1. HeLu₁₂N₆ in P6̄m2, no. 187: r2SCAN volume per atom 17.6 Å³ per atom
2. GaTi₃O₈ in P1̄, no. 2: r²SCAN+U volume per atom 11.5 Å³ per atom
3. Tl₂TeO₃ in Pban, no. 50: r2SCAN volume per atom 21.4 Å³ per atom [experimental value: volume = 20.07 Å³/atom (diffraction)]
4. La6Nd4Ir23 in P-3m1: r2SCAN volume per atom 18.7 Å³ per atom
5. Ra5Hg4As2 in P-3m1: r²SCAN+D4 volume per atom 42.7 Å³ per atom
6. Ni₂N in P4/mmm, no. 123: r2SCAN volume per atom 9.3 Å³ per atom
7. LiHf2N3 in P-3m1: r2SCAN volume per atom 11.6 Å³ per atom
8. LaTh₂Sc in P4/mmm, no. 123: r2SCAN volume per atom 31.5 Å³ per atom
9. PdIn16Ge7S32 in C2/m: r²SCANh volume per atom 22.5 Å³ per atom
10. La₉C₅₆ in C2/m, no. 12: r²SCAN+rVV10 volume per atom 12.1 Å³ per atom
11. Sr₈O₇(O₂) in P4/mmm, no. 123: r2SCAN volume per atom 16.8 Å³ per atom
12. CaGeO₃ in I4₁/a, no. 88: r2SCAN volume per atom 12.1 Å³ per atom [experimental value: CaGeO3 (Pnma): volume = 10.32 Å³/atom (diffraction)]
13. CsSH in Pnna, no. 52: HSE06 volume per atom 27.0 Å³ per atom
14. HgBeTe₂ in P4̄m2, no. 115: r²SCAN+rVV10 volume per atom 28.1 Å³ per atom
15. HgGa₄As₄Se in R3m, no. 160: r²SCAN+rVV10 volume per atom 23.6 Å³ per atom
16. Mo6HTe8 in R-3: r2SCAN volume per atom 24.6 Å³ per atom
17. Hf₃Ge in I4̄, no. 82: r2SCAN volume per atom 20.3 Å³ per atom
18. Y₁₁MnGa₂₀O₄₈ in C2, no. 5: r²SCANh volume per atom 11.5 Å³ per atom
19. Pb2AcBr2F5 in C2/m: r²SCAN+rVV10 volume per atom 18.6 Å³ per atom
20. InMo3O6 in P21/m: r²SCAN+rVV10 volume per atom 14.1 Å³ per atom
21. Be27S26 in F-43m: r2SCAN volume per atom 14.5 Å³ per atom
22. Al2GeTe in P3m1: r2SCAN volume per atom 28.1 Å³ per atom
23. Nb₁₂N₁₃ in P6₃/m, no. 176: r2SCAN volume per atom 10.9 Å³ per atom
24. LiSrCaMg₂AlN₄ in P2₁/m, no. 11: r2SCAN volume per atom 12.9 Å³ per atom